When TaCuAl (Amm2) (at 2 GPa) is calculated with r2SCAN, the V/N is 14.2 Å³ per atom. When PtNi3 (P2/m, #10) is calculated with PBE, the net magnetic moment μ is 0.52 μB per atom. In the lab, Ni0.75Pt0.25 (alloy) shows a saturation moment per atom of 0.44 μB. When NiAs-type MnSb (P63/mmc) is calculated with PBE, the N(E) within ~0.2 eV of EF is 0.605 states/eV per atom, the spin polarization P close to the Fermi level is -6.64 % and the largest atomic spin magnetic moment is 3.222 μB. Experiment gives MnSb (P63/mmc) an ordered moment of 3.3 μB (NiAs type, powder, for Mn, 293 K, magnetic form factor extrapolated to zero scattering vector, neutron diffraction). We ran r2SCAN on MnCl2 (C2/m) (-3% biaxial strain in the (001) plane) and found that its largest atomic spin magnetic moment is 4.437 μB. When Co4Fe2InGe (P4/nmm, #129) is calculated with WC, the theoretical band gap Eg is 0.00 eV. When MgZn2S2Se (P3m1) (+1.5% biaxial strain in the (0001) plane) is calculated with PBE, the static k value is 9.3. We ran r2SCAN on SnSi4 (R3m) (+1.5% biaxial strain in the (0001) plane, other dimensions held) and found that its theoretical band gap Eg is 0.38 eV. We ran r2SCAN+rVV10 on CrF2 (P42/mnm, #136) (remark: not the ground state) and found that its net magnetic moment μ is 0.00 μB per atom. We ran PBE+D3(BJ) on Bi2Te3 (R-3m, #166) (ε_biax = -0.75% in the (0001) plane) and found that its V/N is 33.2 Å³ per atom. As measured, unstrained Bi2Te3 (R-3m) has a volume of 33.95 Å³/atom (diffraction). When CoBi2GeO6 (R3) (-2.25% biaxial strain in the (0001) plane, other dimensions held) is calculated with PET-OMat-S (machine-learned potential), the strain-induced change in total energy is 13.30 meV atom⁻¹ and the average in-plane stress (σxx + σyy)/2 (tensile > 0) is -7.893 GPa. We ran LDA on ordered Hg2SnS2.5Te0.5 (P3m1, #156) and found that its V/N is 21.8 Å³ per atom. When CuBiTe2 (R-3m, #166) is calculated with r2SCAN, the formation enthalpy is -0.06 eV per atom. In the lab, CuBiTe2 (phase not stated) shows a formation enthalpy of -61.3 kJ/mol (298 K, EMF). We ran PET-MAD-S 1.6 (machine-learned potential) on LaTiAl4 (P6/mmm, #191) (+4.5% uniaxial deformation along [11-20]) and found that its strain-induced change in total energy is 12.32 meV atom⁻¹ and its applied uniaxial stress (σ > 0 for tension) is 4.225 GPa. We ran r2SCAN+rVV10 on ordered Ge0.5SiSn0.5C (Imm2, #44) (remark: doubtful: it includes the strain energy of another functional's geometry) and found that its formation enthalpy is 0.19 eV per atom. We ran PET-OMAD-S (machine-learned potential) on InTlSe2 (I4/mcm, #140) and found that its V/N is 26.0 Å³ per atom. As measured, it has a volume of 27.90 Å³/atom (diffraction). When B2 IrAl (Pm-3m) is calculated with LDA (remark: without LO-TO splitting), the highest optical phonon frequency at Γ is 296 1/cm. We ran PBE on ordered NbAs0.5P0.5 (Imm2, #44) (under +5.4% shear between [100] and [010]) and found that its strain-induced change in total energy is 26.68 meV atom⁻¹ and its stress in shear is 9.354 GPa. When ordered Nb0.5Ta0.5N (P-6m2, #187) (62% unlike-species pairs, P-6m2 ordering) is calculated with r2SCAN, the density is 11.56 g cm⁻³, the mean nearest-neighbor separation is 2.227 Å, the unit-cell parameter a is 5.893 Å and the cell length c is 5.767 Å. When SrRuO3 (I4/mcm) (+3% uniaxial strain along [110]) is calculated with r2SCAN, the net magnetic moment μ is 0.41 μB per atom. Experiment gives unstrained SrRuO3 (perovskite) a saturation moment per atom of 0.32 μB (approximate, ground state). When Sm4Fe3B6 (R-3m, #166) is calculated with PBE, the V/N is 14.3 Å³ per atom. When YTiO3 (Pm-3m, #221) is calculated with r2SCAN, the V/N is 11.5 Å³ per atom. Experiment gives YTiO3 (Pnma) a volume of 11.47 Å³/atom (127 K, diffraction). When Ge3C (P-6m2, #187) is calculated with MACE-MPA-0 (machine-learned potential), the formation enthalpy is 0.51 eV per atom. When NiAs-type MoN (P63/mmc) (+1% uniaxial strain along [0001], other dimensions held) is calculated with MACE-MPA-0 (machine-learned potential) (remark: without LO-TO splitting), the highest optical phonon frequency at Γ is 361 1/cm. We ran PBEsol on CuPt-ordered In0.5Al0.5P (R3m, #160) (ε_biax = -3.6% in the (0001) plane) and found that its theoretical Eg^dir is 1.403 eV. In experiments on In0.5Al0.5P (alloy, F-43m), the smallest direct gap is 2.61 eV (film, 6e+17 carriers per cm³, p-type cladding layer in laser structure, photoreflectance). When CdZn5Se3Te3 (P3m1, #156) is calculated with HSEsol, the theoretical band gap Eg is 0.89 eV. We ran PBE on ordered HgSe0.25Te0.75 (P-43m, #215) (-3.6% uniaxial deformation along [111], cell otherwise fixed) and found that its lowest zone-center optical phonon frequency (negative if imaginary) is 10.55 1/cm. We ran PBEsol on SnSrTi2O6 (P4mm, #99) and found that its density is 5.464 g cm⁻³, its mean nearest-neighbor separation is 2.013 Å, its unit-cell parameter a is 3.873 Å and its avg. NN distance at the Sn site (12 neighbors) is 2.799 Å. We ran r2SCAN on stannite Cu2HgGeS4 (I-42m) and found that its theoretical Eg^dir is 0.348 eV. Measurements on Cu2HgGeS4 (high-temperature orthorhombic, Pmn21) find a band gap of 1.6 eV. We ran r2SCAN on L12 AuCu3 (Pm-3m, #221) (ε_biax = +1.6% in the (001) plane) and found that its V/N is 13.2 Å³ per atom. As measured, unstrained AuCu3 (Pm-3m) has a volume of 13.08 Å³/atom (diffraction). When Cs2LuAgI6 (Fm-3m) is calculated with PBE0@PBE, the theoretical band gap Eg is 3.94 eV. When CdInGaSe4 (I-4, #82) (ε_biax = -4.5% in the (110) plane) is calculated with PET-OMat-S (machine-learned potential), the strain-induced change in total energy is 24.92 meV atom⁻¹ and the average in-plane stress (σxx + σyy)/2 (tensile > 0) is -3.250 GPa. We ran HSE06@PBE on proustite (Ag3AsS3) and found that its theoretical Eg^dir is 2.320 eV. In the lab, it shows a smallest direct gap of 2.17 eV (optical absorption).